Computed values

Calculations on a neutral zirconium antisite on the titanium site (Zr_Ti) in ordered BaZr0.5Ti0.5O3 in Fm-3m, no. 225 (40 atoms per supercell) with PBEsol yield a calculated widest gap near the Fermi level of 2.477 eV and a calculated gap between filled and empty levels of 2.477 eV. Experiment gives undoped BaZr0.5Ti0.5O3 (alloy, Pm-3m) a band gap of 3.3 eV (diffuse reflectance). Calculations on ordered ZnS0.5Se0.375Te0.125 in Pmm2, no. 25 with RS-DDH yield a calculated widest gap near the Fermi level of 2.067 eV and a calculated gap between filled and empty levels of 2.067 eV. With HSE06, we obtain for a neutral strontium interstitial (Sr_i) in Sr2LuBiO6 (strontium lutetium bismuth oxide) in C2/m, no. 12 (30 atoms per supercell) (remark: doubtful) a calculated widest gap near the Fermi level of 1.817 eV. Calculations on FePSe in P21/c with HSE06 yield a calculated widest gap near the Fermi level of 0.951 eV and a calculated gap between filled and empty levels of 0.951 eV. With HSE06, we obtain for HPb2PF10 in P-1, no. 2 a calculated widest gap near the Fermi level of 6.970 eV and a calculated gap between filled and empty levels of 6.970 eV. Calculations on ordered Cd0.5Hg0.25Zn0.25S in Pm, no. 6 with HSE06 yield a calculated widest gap near the Fermi level of 1.839 eV and a calculated gap between filled and empty levels of 1.839 eV. Calculations on sulfur at the chlorine position (S_Cl) (3-fold site) in NaAgCl6 (sodium silver chloride) in P-1, no. 2 (1/24 substitution) with DD-r2SCANH yield a calculated widest gap near the Fermi level of 2.018 eV, a calculated gap between filled and empty levels of 2.018 eV, a net spin moment of the cell of 1 μB and a largest spin moment on one atom of 0.665 μB. Calculations on sulfur at the phosphorus position (S_P) (site 5 of 5) in Al6P5Sb in P3m1, no. 156 (1/15 substitution) with HSE06 yield a calculated widest gap near the Fermi level of 0.461 eV and a calculated gap between filled and empty levels of 0.000 eV.